First-principles data

Crystal & Space group & Case & Functional & Volume [Å³/atom] & experimental value \\
\hline
cubic Na$_9$PTe$_3$ & Pm$\bar{3}$m & - & r2SCAN & 29 & - \\
orthorhombic Pt$_5$Si$_3$ & Pbam & - & PBEsol & 15 & - \\
Pb2AlNbO6 & Fm-3m & - & MS2 & 12 & - \\
trigonal Ca$_2$ZnS$_3$ & P$\bar{3}$m1 & - & BLYP & 22 & - \\
tetragonal Pt$_3$AuZn$_4$ & P4/mmm & +1.5% axial strain in the [100] direction & r2SCAN & 15 & - \\
Mg7CuO8 & R-3m & - & MACE-MPA-0 (machine-learned potential) & 10 & - \\
NiAs-type BeTe & P6$_3$/mmc & - & PBEsol & 19 & - \\
BaNiO2 & Cmcm & +2.4% (100) biaxial strain & r2SCAN & 16 & unstrained BaNiO2 (Cmcm): volume 15.58 Å³/atom (diffraction) \\
hexagonal AuRhO$_2$ & P6$_3$/mmc & - & SevenNet-0 (machine-learned potential) & 13 & - \\
monoclinic NaCuMnSe$_2$ & Cm & ε$_{biax}$ = -1.6% in the (001) plane & PBEsol & 20 & - \\
Ta2N & P-31m & +1.5% biaxial strain in the (0001) plane & r2SCAN & 14 & - \\
orthorhombic FeMnSe$_3$ & Cmc2$_1$ & - & PBEsol & 16 & - \\
orthorhombic FeCo$_4$Pd$_2$Pt$_3$ & Pmm2 & - & PBEsol & 13 & - \\
orthorhombic RbTaH$_6$ & Pmmm & at 2.5 GPa & r2SCAN+D3(BJ)-ATM & 11 & - \\
InGa6As7 & R3m & - & HSE06 & 24 & - \\
MgZrPd2 & P63/mmc & - & optPBE-vdW & 18 & - \\
orthorhombic CdHg$_2$ZnO$_4$ & Cmmm & - & r2SCAN & 13 & - \\
Zn3Sn2Se2Te3 & C2/m & - & PBEsol & 24 & - \\
cubic MnPd$_2$Li & Fm$\bar{3}$m & - & LDA & 13 & - \\
pseudocubic Si3P4 & P-43m & - & PET-OMat-S (machine-learned potential) & 19 & - \\
triclinic C$_{26}$H$_{18}$Se$_2$ & P$\bar{1}$ & at 0.5 GPa & HSE06+D3(BJ) & 10 & C26H18Se2 (P-1) at ambient pressure: volume 11.06 Å³/atom (292 K, diffraction) \\
monoclinic Ru$_5$Rh & C2/m & ε$_{biax}$ = +2.4% in the (001) plane & SevenNet-0 (machine-learned potential) & 14 & - \\
rhombohedral CdHg$_3$MgTe$_5$ & R3m & at 1.5 GPa & MACE-MPA-0 (machine-learned potential) & 35 & - \\
orthorhombic HfSi$_6$C$_7$ & Imm2 & - & PET-OMat-S (machine-learned potential) & 11 & - \\